Computed values

Experiment gives InGaO3 (P63/mmc) a volume of 11.42 Å³/atom (diffraction). When InGaO3 in R-3 is calculated with MACE-MPA-0 (machine-learned potential), the volume is 11.5 Å³ per atom.

We ran DFT-PBEsol on MgZnTe2 in P3m1 and found that its volume is 30.6 Å³ per atom.

We ran DFT-PBEsol on CsKB6H6 in F-43m and found that its volume is 13.6 Å³ per atom.

Measurements on HfN (Fm-3m) find a volume of 11.53 Å³/atom (diffraction). When rock salt hafnium nitride in Fm-3m is calculated with r²SCAN+D3(BJ)-ATM, the volume is 11.5 Å³ per atom.

When HfZrO4 (HZO) in P2_1 is calculated with DFT-PBEsol, the volume is 11.1 Å³ per atom.

In experiments on Fe2O3 (C2/c), the volume is 10.07 Å³/atom (293 K, diffraction). We ran rigid-ion Morse (force field) on Fe2O3 in R-3c and found that its volume is 9.5 Å³ per atom.

We ran DFT-PBEsol on PdPt3GeSi3 in Pm and found that its volume is 15.1 Å³ per atom.

When CoSi2 (Fm-3m) is measured, the volume is 12.87 Å³/atom (diffraction). When fluorite-type cobalt disilicide in Fm-3m is calculated with DFT (LDA), the volume is 12.2 Å³ per atom.

We ran DFT (LDA) on HfW2MoN4 in Pm and found that its volume is 10.2 Å³ per atom.

When InAlPSb in P3m1 is calculated with DFT-PBEsol, the volume is 27.0 Å³ per atom.

When ZrTiSi2O8 in Pm is calculated with DFT-PBEsol, the volume is 18.8 Å³ per atom.

When InGaSb2 in P3m1 is calculated with PET-OMAD-S (machine-learned potential), the volume is 31.5 Å³ per atom.

We ran DFT-PBE on HfMoP2 in Imm2 and found that its volume is 16.1 Å³ per atom.

We ran DFT-PBEsol on ScIn3C3 in P-6m2 and found that its volume is 17.5 Å³ per atom.

When Cd2Sn4S3Se3 in P2/m is calculated with PET-OMat-S (machine-learned potential), the volume is 25.1 Å³ per atom.

We ran SevenNet-0 (machine-learned potential) on Rh3Co2Ni in R32 and found that its volume is 12.7 Å³ per atom.